Crystal	Symmetry	Case	Method	Result	expt.
orthorhombic nickel dioxide	No. 58	-	DFT (r2SCAN)	magnetization M 0.00 μ_B/atom	-
tetragonal BeSbF<sub>5</sub>	No. 85	-	r2SCAN+rVV10	formation enthalpy -2.90 eV atom⁻¹	-
Y2Cr2C3	C2/m	-	DFT (r2SCAN)	maximum local magnetic moment 0.78 μB; magnetization 0.00 T; magnitude of the spin polarisation P at the Fermi energy 0.0 %; FM stabilisation energy against the most favourable competing order -8.6 meV per magnetic atom	-
orthorhombic La2CoO4	Cmce	-	r2SCAN+U+rVV10	maximum local magnetic moment 2.47 μB; magnetization 0.00 T; FM stabilisation energy against the most favourable competing order -85 meV per magnetic atom	ordered moment = 2.9 μB (for Co)
triclinic AlRuCl<sub>7</sub>	No. 2	-	r2SCAN+rVV10	atomic volume 23.9 Å³ per atom	-
triclinic CaVP<sub>2</sub>Se<sub>6</sub>	No. 2	-	r2SCAN+rVV10	mass per unit volume 4.21 g/cm³; ΔE vs. competing phases 37 meV atom⁻¹; E<sub>coh</sub> per atom 3.84 eV atom⁻¹	-
orthorhombic PtZnGa	No. 62	-	DFT (r2SCAN)	atomic volume 15.2 Å³ per atom	-
TlMnPO4	P63	-	r2SCAN+U	magnetization M 0.00 μ_B/atom	-
Cr2VO6	P42/mnm	-	r2SCAN+U	mass per unit volume 4.81 g/cm³; Fermi-level density of states 0.16 per eV per atom	-
NaNi2AlO6	P2/c	-	r2SCAN+rVV10	formation enthalpy -1.75 eV atom⁻¹	-
tetragonal potassium hexafluoroantimonate	No. 132	-	DFT (r2SCAN)	atomic volume 16.6 Å³ per atom	-
orthorhombic Li<sub>7</sub>Pt<sub>2</sub>As<sub>3</sub>	No. 44	-	DFT (r2SCAN)	magnetization M 0.00 μ_B/atom	-
simple cubic antimony	-	-	r2SCAN+rVV10	formation enthalpy 0.04 eV atom⁻¹	Sb (amorphous, IV explosive): formation enthalpy = 2.54 kcal/mol (298 K)
BiCuCr2O6	P1	-	DFT (r2SCAN)	mass per unit volume 7.30 g/cm³; ΔE vs. competing phases 137 meV atom⁻¹; E<sub>coh</sub> per atom 4.65 eV atom⁻¹; Fermi-level density of states 0.27 per eV per atom	-
trigonal Lu<sub>2</sub>Mg<sub>2</sub>Co<sub>15</sub>	No. 164	-	DFT (r2SCAN)	atomic volume 13.2 Å³ per atom	-
Bi2Ge3Te6	R-3m	compare: mixture	RPBE	V<sub>RPBE</sub> 35.70 Å³ per atom; formation energy computed using the RPBE functional -0.133 eV atom⁻¹	formation enthalpy = -266.9 kJ/mol, or -0.2515 eV/atom (powder, 298 K, EMF of concentration cells); Bi2Ge3Te6 (R3m): volume = 28.37 Å³/atom (diffraction)